DFT results

formula  space group  system  method  remark  result  expt.
YMoN3  Ama2  +0.75% biaxial strain in the (010) plane  MN15  -  calculated band gap E$_g$ 3.74 eV  -
CoPt$_2$Cu$_3$  No. 63  -  HSE12  -  net spin moment 0.40 μB/atom  -
In$_5$AlP$_4$Sb$_2$  No. 156  ε_[1-100] = -0.75%, uniaxial  HSE06 hybrid DFT  -  calculated band gap E$_g$ 0.00 eV  -
MgZrRu$_4$  No. 216  +1% equibiaxial strain in (001)  PET-OMAD-S (machine-learned potential)  -  minimum optical phonon frequency ω$_{min}$ at the Γ point (imaginary modes negative) 26.58 1/cm  -
L12 Ni$_3$Fe  -  -  DFT-LDA  -  density of states within about 0.4 eV of the Fermi energy 0.975 states/eV per atom; spin polarization ratio near the Fermi energy -57.13 %; maximum local spin moment 2.779 Bohr magnetons  ordered moment 2.75 μB (for Fe, neutron diffraction)
ordered Sc$_{0.5}$Al$_{0.25}$Ga$_{0.25}$N  No. 12  +2.4% equibiaxial strain in (001)  DFT (PBEsol)  -  minimum optical phonon frequency ω$_{min}$ at the Γ point (imaginary modes negative) 99.59 1/cm; direction-averaged optical dielectric constant 8.550; orientationally averaged refractive index in the long-wavelength limit 2.924  -
ordered BaGa$_{0.5}$Al$_{3.5}$  No. 115  -  SevenNet-0 (machine-learned potential)  without LO-TO splitting  top zone-centre optical mode 265 1/cm  -
ordered Hg$_{0.375}$Zn$_{0.625}$S$_{0.875}$Se$_{0.125}$  No. 156  -  PET-MAD-S 1.6 (machine-learned potential)  -  B$_0$ 64 GPa  -
2H delafossite AgAlO$_2$  -  -  r2SCAN+D3(BJ)-ATM  -  cell volume per atom 10.9 Å^3/atom  volume 11.09 Å³/atom (diffraction)
Al$_3$PAs$_2$  No. 156  -  RS-DDH  -  calculated band gap E$_g$ 2.02 eV  -
Lu$_2$PdAg  No. 123  -  r2SCAN+SOC  -  formation enthalpy -0.64 eV/atom  -
VMnGa  No. 107  ε = +1.5% along [001], all other strain components zero  r2SCAN meta-GGA  -  density of states within about 0.2 eV of the Fermi energy 0.963 states/eV per atom; ⟨v$_F$⟩ 2.376 10⁵ m/s; energy relative to the unstrained structure 2.345 meV per atom; tension-positive uniaxial stress 3.937 GPa  -
ordered W$_{0.4}$Mo$_{0.6}$C  No. 187  -  DFT-LDA  -  cell volume per atom 10.1 Å^3/atom  -
Hf$_3$Si$_3$N$_8$  No. 166  -  HISS+SOC  -  calculated smallest direct gap 3.465 eV; hole effective mass (harmonic mean over directions) 0.624 m0; Voigt–Reuss–Hill shear modulus 108.5 GPa; Hill-averaged Young's modulus 286.9 GPa; C$_{11}$ 417.8 GPa; C$_{12}$ 203.5 GPa  -
InGa5B2As8  R3m  -  r2SCAN meta-GGA  without LO-TO splitting  top zone-centre optical mode 625 1/cm  -
HfIr5Al4  P4/mmm  -  vdW-DF2  -  density of states within about 0.2 eV of the Fermi energy 0.242 states/eV per atom  -
Al2PSb  R3m  -  r2SCAN meta-GGA  without LO-TO splitting  top zone-centre optical mode 419 1/cm  -
PtAl$_4$Si  No. 166  -  DFT (PBEsol)  -  minimum optical phonon frequency ω$_{min}$ at the Γ point (imaginary modes negative) 96.38 1/cm; e-ph resistivity at 300 K (I ∥ ab) 11.70 μΩ cm; phonon contribution to the c-axis resistivity at 300 K 27.52 μΩ cm; λ$_{ep}$ 0.469; electron mean free path at 300 K 9.601 nm  -
TlVTe$_3$  No. 20  -  TM  -  formation enthalpy -0.27 eV/atom  -
ordered LaAlSe$_{1.5}$S$_{0.5}$  No. 8  -  DFT (PBEsol)  -  cell volume per atom 23.4 Å^3/atom  -
ordered Mg$_{0.5}$Hg$_{0.5}$O  No. 166  -  mBJ  -  calculated smallest direct gap 3.615 eV  -
NiGe  No. 129  -1.5% equibiaxial strain in (110)  r2SCAN meta-GGA  -  cell volume per atom 12.7 Å^3/atom  unstrained NiGe (Pnma): volume 13.40 Å³/atom (diffraction)
ordered WSi$_{0.5}$Ge$_{0.5}$  No. 10  -  DFT (PBEsol)  -  minimum optical phonon frequency ω$_{min}$ at the Γ point (imaginary modes negative) -125.6 1/cm  -
NaAgO$_2$  No. 15  -  r2SCAN meta-GGA  doubtful  electron band mass 1.40 m0  -